Computed values

Mg2Ir5InSi2 in P4/mbm
functional: r2SCAN meta-GGA
atomic volume: 15.5 Å³/atom

Ca2Ni3Si2 in C2/m
functional: r2SCAN meta-GGA
atomic volume: 16.9 Å³/atom

Ti6TaBi in Amm2
functional: r2SCAN meta-GGA
atomic volume: 18.3 Å³/atom

Sr2Pd4PtGe3 in P-4m2
functional: r2SCAN meta-GGA
atomic volume: 19.8 Å³/atom

Sc3Mg2 in R-3m
functional: r2SCAN meta-GGA
atomic volume: 24.3 Å³/atom

TlF5 in Cm
functional: r²SCAN+rVV10
atomic volume: 13.7 Å³/atom

Na2PdIBr6 in P1
functional: r²SCAN+rVV10
atomic volume: 30.8 Å³/atom

Cs2Li2FeO4 in P-1
functional: r²SCAN+U
atomic volume: 16.5 Å³/atom

TbCu2Si2 in I4/mmm
functional: r2SCAN meta-GGA
atomic volume: 15.6 Å³/atom

Mg13Ag2 in P-1
functional: r2SCAN meta-GGA
atomic volume: 21.2 Å³/atom

LaMg6In2 in P4/mmm
functional: r2SCAN meta-GGA
atomic volume: 24.9 Å³/atom

Ba2Sn7 in R-3m
functional: r2SCAN meta-GGA
atomic volume: 32.0 Å³/atom

rutile iridium dioxide
functional: r2SCAN meta-GGA
atomic volume: 10.6 Å³/atom
expt.: volume 10.68 Å³/atom (diffraction)

Tl4Y3NpTe8 in R-3m
functional: r²SCAN+rVV10
atomic volume: 34.5 Å³/atom

MnFeN2 in I-42d
functional: r2SCAN meta-GGA
atomic volume: 10.8 Å³/atom

MgRhAl4 in Pmma
functional: r2SCAN meta-GGA
atomic volume: 17.1 Å³/atom

C11H17N5S2 in P-1
functional: r²SCAN+rVV10
atomic volume: 9.4 Å³/atom

Y4Ru2Au in R-3m
functional: r2SCAN meta-GGA
atomic volume: 23.0 Å³/atom

La3CoC4 in C2/m
functional: r2SCAN meta-GGA
atomic volume: 17.0 Å³/atom

ordered Rb0.2K0.8I in I4/mmm
functional: r²SCAN+rVV10
atomic volume: 44.2 Å³/atom

NaTl2In3I6 in C2/m
functional: r²SCAN+rVV10
atomic volume: 38.0 Å³/atom

LiRa3IrO6 in C2/c
functional: r2SCAN meta-GGA
atomic volume: 16.6 Å³/atom

Ti4RuS8 in C2/m
functional: r2SCAN meta-GGA
atomic volume: 17.6 Å³/atom

PuNiAsN in P4/nmm
functional: r2SCAN meta-GGA
atomic volume: 15.4 Å³/atom